{"formula": "MnNi2", "case": "(001) film, about 11 Å thick ({100} on the underlying cubic axes), with Co for the outermost Mn", "xc": "HSE06", "work function [eV]": 4.37}
{"formula": "Ru4BeSn7", "sg": "Cm", "case": "close pair", "xc": "SevenNet-l3i5 (machine-learned potential)", "pairwise interaction energy ΔE_int (positive = repulsive) [eV]": 0.011}
{"formula": "GePtU", "sg": "Imm2", "case": "(100) face, film 4.3 angstroms in thickness", "xc": "r2SCAN", "DOS near E_F (about ±0.2 eV) [states/eV per atom]": 0.777, "spin polarization P close to the Fermi level [%]": 44.91, "largest local magnetic moment (spin contribution) [μB]": 2.692}
{"formula": "LaRh3Ga2", "sg": "P6/mmm", "case": "neutral C interstitial, 36-atom cell, from the pure elements", "xc": "r2SCAN", "ΔE_f [eV]": 1.69}
{"formula": "Ti3TaNb2Ru6", "sg": "P-3m1", "xc": "SevenNet-l3i5 (machine-learned potential)", "formation enthalpy [eV/atom]": -0.51}
{"formula": "Ag₄CuZn₅", "sg": "P4/mmm", "case": "(110) face, film 8.4 angstroms in thickness", "xc": "vdW-DF3-opt2", "remark": "doubtful", "DOS near E_F (about ±0.2 eV) [states/eV per atom]": 0.221}
{"formula": "Hf3ZrS2Se6", "sg": "Pm", "case": "sheet, 2 layers", "xc": "r2SCAN+D3(BJ)", "directionally averaged hole effective mass (harmonic mean) [m0]": 0.211}
{"formula": "ordered Zr₀.₅Ti₀.₅Te₂", "sg": "C2/m", "case": "two-dimensional crystal, 2-layer slab", "xc": "LDA", "remark": "doubtful", "work function [eV]": 5.09}
{"formula": "AlC₆RuTa₈", "sg": "P6̄m2", "xc": "PBEsol+DMFT", "largest screened d-shell local moment in the paramagnetic phase [μB]": 0.092, "maximum equal-time d-shell moment [μB]": 1.542}
{"formula": "LaRhIn2", "sg": "Cmcm", "case": "(001) surface, 11.9 Å film", "xc": "HSE06", "calculated electronic band gap [eV]": 0.00}
{"formula": "GeNi₄Zn₃", "sg": "I4/mmm", "case": "(100) face, film 7.7 angstroms in thickness", "xc": "HISS", "DOS near E_F (about ±0.2 eV) [states/eV per atom]": 0.356}
{"formula": "InGa4As4Sb", "sg": "Imm2", "case": "(100) surface, 8.3 Å film", "xc": "HSE12", "E_vac − E_VBM [eV]": 5.27}
{"formula": "Hf4CN3", "sg": "P-3m1", "case": "(10-10) surface, 13.6 Å film", "xc": "MGGAC", "DOS near E_F (about ±0.2 eV) [states/eV per atom]": 0.247}
{"formula": "stannite CZTS", "case": "Zr incorporated on the Sn sublattice, sublattice concentration 1/4", "xc": "r2SCAN+SOC", "remark": "doubtful: it includes the strain energy of another functional's geometry", "ΔE_sub [eV]": -3.06}
{"formula": "CaIrSr₂", "sg": "Pnma", "case": "(010) face, film 9.7 angstroms in thickness", "xc": "PBEsol", "specific surface energy [J/m²]": 0.45}
{"formula": "Fe₄Rh₅Zn", "sg": "P4/mmm", "case": "(110) face, film 4.2 angstroms in thickness", "xc": "r2SCAN", "net magnetization [μB per atom]": 1.80}
{"formula": "monoclinic hafnium oxide", "case": "(100) face, film 5.0 angstroms in thickness", "xc": "HSE06", "calculated electronic band gap [eV]": 5.22, "measured": "bulk HfO2 (monoclinic, P21/c): band gap = 5.8 eV"}
{"formula": "CaF₂ (calcium fluoride)", "sg": "P4₂/mnm", "xc": "PBEsol", "average volume per atom [Å^3/atom]": 15.7, "measured": "CaF2 (Fm-3m): volume = 13.59 Å³/atom (diffraction)"}
{"formula": "Al₄CoMnNi₂", "sg": "P4/mmm", "xc": "PBEsol", "DOS near E_F (about ±0.4 eV) [states/eV per atom]": 0.726, "MnNiAl₂–CoNiAl₂ mixing energy (P4/mmm endmembers as reference) [meV/atom]": 14.43}
{"formula": "MgZnO2", "sg": "P3m1", "case": "neutral Zn vacancy, 36-atom cell", "xc": "r2SCAN", "net spin magnetic moment per cell [μB]": 2, "largest local magnetic moment (spin contribution) [μB]": 0.292}
{"formula": "Hf₂IrO₈W", "sg": "Cmm2", "case": "neutral Hf vacancy (site 2 of 2), 24-atom supercell, elemental reference states", "xc": "HSE06", "remark": "doubtful: it includes the strain energy of another functional's geometry", "ΔE_f [eV]": 8.64}
{"formula": "AsGa₆N₄P", "sg": "P3m1", "case": "neutral Ga self-interstitial, 36 atoms per supercell", "xc": "r2SCAN", "remark": "doubtful: the cell, or its vacuum, may be too small for this result", "largest displacement of a host atom [Å]": 2.279}
{"formula": "Al₅W", "sg": "P6₃22", "case": "Zn incorporated on the W sublattice, sublattice concentration 1/8", "xc": "r2SCAN+SOC", "DOS near E_F (about ±0.4 eV) [states/eV per atom]": 0.249}
{"formula": "ordered In₀.₄Al₀.₆Sb", "sg": "Imm2", "case": "(100) face, film 8.9 angstroms in thickness", "xc": "r2SCAN", "conduction band minimum below the vacuum level [eV]": 3.89}
{"formula": "LaMg₄Sr", "sg": "F4̄3m", "xc": "HSE06", "DOS near E_F (about ±0.4 eV) [states/eV per atom]": 0.663}
{"formula": "Sc4IrBi2", "sg": "I4/mcm", "xc": "SOGGA", "remark": "doubtful: it includes the strain energy of another functional's geometry", "formation enthalpy [eV/atom]": -0.76}
{"formula": "TiTaMo4", "sg": "Cmmm", "xc": "EV93", "calculated electronic band gap [eV]": 0.00}
{"formula": "IrAu8", "sg": "I4/mmm", "case": "Cu substituting for Au (next to 11 Au and 1 Ir), 12.5% Cu", "xc": "vdW-DF-cx", "DOS near E_F (about ±0.4 eV) [states/eV per atom]": 0.546}
{"formula": "Ba₃BiHf₂O₉", "sg": "P3̄", "case": "Y incorporated on the Ba sublattice (site 2 of 2), sublattice concentration 1/9", "xc": "HSE06", "remark": "doubtful: it includes the strain energy of another functional's geometry", "ΔE_sub [eV]": -1.47}
{"formula": "As₂PtRb₄", "sg": "R3̄m", "xc": "HSE06", "remark": "doubtful: it includes the strain energy of another functional's geometry", "formation enthalpy [eV/atom]": -0.39}
{"formula": "Ca₂FeIrO₆", "sg": "C2/m", "case": "neutral O vacancy (3-fold site), 40 atoms per supercell", "xc": "r2SCAN", "remark": "not the ground state; doubtful", "average outward movement of the atoms coordinating the defect site [Å]": 0.045, "largest displacement of a host atom [Å]": 0.192}
{"formula": "CCrNW", "sg": "P3m1", "case": "(112̄0) face, film 7.0 angstroms in thickness", "xc": "MACE-MPA-0 (machine-learned potential)", "specific surface energy [J/m²]": 2.60}